Computed values

Q: What does r2SCAN+rVV10 give for GaBi (space group Fmmm)?
A: The plasma frequency is 8.63 eV, the Fermi-surface rms average of v_F is 13.3 ×10⁵ m/s, the bulk resistivity × electron mean free path is 9.16 ×10⁻¹⁶ Ω m², the minimum plasma frequency is 7.09 eV, the maximum plasma frequency is 9.33 eV and the resistivity–mean free path product along the best axis is 7.85 ×10⁻¹⁶ Ω m².

Q: What does r2SCAN + SOC give for CdSn2F6·6H2O (space group P-1)?
A: The energy separation of the spin-split valence bands is 0.00 meV, the spin-splitting parameter α of the valence band is 0.00 eV Å, the SOC-induced conduction-band spin splitting is 0.00 meV and the conduction-band spin-splitting coefficient α is 0.00 eV Å.

Q: What does DFT (r2SCAN) give for Y2Pt3ZnAl4 (space group P-4m2)?
A: The density of states at the Fermi energy including spin-orbit interaction is 0.56 per eV per atom and the spin-orbit-corrected cohesive energy E_coh is 4.98 eV atom⁻¹.

Q: What does hybrid DFT (HSE06) give for NaUBrCl4 (space group C2/m)?
A: The calculated lowest direct bandgap is 3.13 eV.

Task: estimate the r2SCAN+rVV10 result for C26H34N4O10 (space group P-1).
Answer: electron effective mass 18.00 m_e

Q: What does r2SCAN + SOC give for C14H12ClN3OS (space group P-1)?
A: The energy separation of the spin-split valence bands is 0.00 meV, the spin-splitting parameter α of the valence band is 0.00 eV Å, the SOC-induced conduction-band spin splitting is 0.00 meV and the conduction-band spin-splitting coefficient α is 0.00 eV Å.

Task: estimate the DFT (r2SCAN) result for Ta2PdPt9 (space group P4/mmm).
Answer: density of states at the Fermi energy including spin-orbit interaction 0.56 per eV per atom

Q: What does hybrid DFT (HSE06) give for BaSrTi2O6 (space group I4mm)?
A: The calculated lowest direct bandgap is 3.34 eV and the calculated band gap including spin-orbit coupling is 3.34 eV.
Experimentally, Ba0.5Sr0.5TiO3 (alloy, Pm-3m) has an optical gap of 3.96 eV (film). Experimentally, BaSrTi2O6 (alloy, Pm-3m) has a smallest direct gap of 3.96 eV (film, optical transmittance).

Q: What does DFT (r2SCAN) give for Ta3Nb (space group Fm-3m)?
A: The bare conduction-electron plasma energy E_p is 8.83 eV, the lowest plasmon energy is 22.01 eV, the localized surface plasmon resonance quality factor −ε_1/ε_2 at 633 nm is 0.43, the fraction of incident sunlight absorbed by an opaque specimen is 32 %, the visible transmittance T_vis at a film thickness of 10 nm is 40 % and the mean interband ε″ (800–2500 nm) is 6.2.

Q: What does hybrid DFT (HSE06) give for BiInF4 (space group I4_1/amd)?
A: The calculated lowest direct bandgap is 3.06 eV, the calculated band gap including spin-orbit coupling is 2.27 eV and the calculated lowest direct energy gap with spin–orbit effects is 2.45 eV.

Q: What does r2SCAN shifted to the HSE06 gap give for Rb7NaZn2O6 (space group P-1)?
A: The energy at which direct absorption first reaches 1 per micrometre is 3.12 eV, the calculated optical absorption onset relative to E_g is 0.06 eV, the energy at which direct absorption first reaches 10 per micrometre is 4.53 eV, the direct absorption coefficient at 589 nm is 0.00 per μm and the ideal solar conversion efficiency of a 0.5 micron thick PV cell without phonon-assisted absorption is 3.2 %.

Q: What does r2SCAN+rVV10 give for SrLa2Te4 (space group Imma)?
A: The mean Bader atomic volume of strontium is 20.7 Å³, the mean Bader atomic volume of lanthanum is 23.7 Å³ and the mean Bader atomic volume of tellurium is 52.2 Å³.

Q: What does DFT (r2SCAN) give for CaScPd2Ga2 (space group P-3m1)?
A: The average Bader charge of Ca is 1.43 e, the average Bader charge of Sc is 1.60 e, the average Bader charge of Pd is -1.27 e and the average Bader charge of Ga is -0.24 e.

Q: What does DFT (r2SCAN) give for Rb2W2O3(O2)4·3H2O (space group P-1)?
A: The ΔE_hull is 133 meV/atom, the E_coh is 4.33 eV atom⁻¹, the volumetric mass density is 4.34 g/cm3 and the ΔH_f (incl. SOC) is -1.353 eV atom⁻¹.

Q: What does DFT (r2SCAN) give for W5Mo4 (space group I4/mmm)?
A: The volume per atom is 15.8 Å³/atom.

Q: What does DFT (r2SCAN) give for AuCd-type MoPt?
A: The mean Bader atomic volume of molybdenum is 13.1 Å³ and the mean Bader atomic volume of platinum is 17.2 Å³.

Q: What does DFT (r2SCAN) give for YMg3Cu8 (space group R3m)?
A: The ΔH_f is -0.16 eV atom⁻¹.

Task: estimate the r2SCAN+rVV10 result for Sn3SeS3 (space group P2_1/m).
Answer: real part of the dielectric function at 633 nm 14 and ε″(633 nm) 4.4

Q: What does DFT (r2SCAN) give for Sr3Co2Ni4P6 (space group Immm)?
A: The g(E_F) is 0.60 per eV per atom.

Q: What does DFT (r2SCAN) give for Sr3Ca12La (space group P4/mmm)?
A: The minimum Ca–Ca interatomic distance is 3.88 Å, the d_NN(Ca–La) is 3.88 Å and the d_NN(Sr–Ca) is 4.02 Å.

Q: What does r2SCAN+rVV10 give for C2H10As2N2O4 (space group C2/c)?
A: The electron effective mass is 1.60 m_e.

Q: What does DFT (r2SCAN) give for FeCo3 (space group P4/mmm)?
A: The bulk elastic modulus is 204 GPa.

Task: estimate the r2SCAN+rVV10 result for Sr2CaAg3Bi4 (space group P-4m2).
Answer: resistivity–mean free path product along the worst axis 350 ×10⁻¹⁶ Ω m²

Task: estimate the r2SCAN+rVV10 result for C10H12Cl2N2Si (space group C2/c).
Answer: d_NN(H–C) 1.08 Å, d_NN(N–C) 1.34 Å, d_NN(H–Si) 1.49 Å and d_NN(Si–Cl) 2.29 Å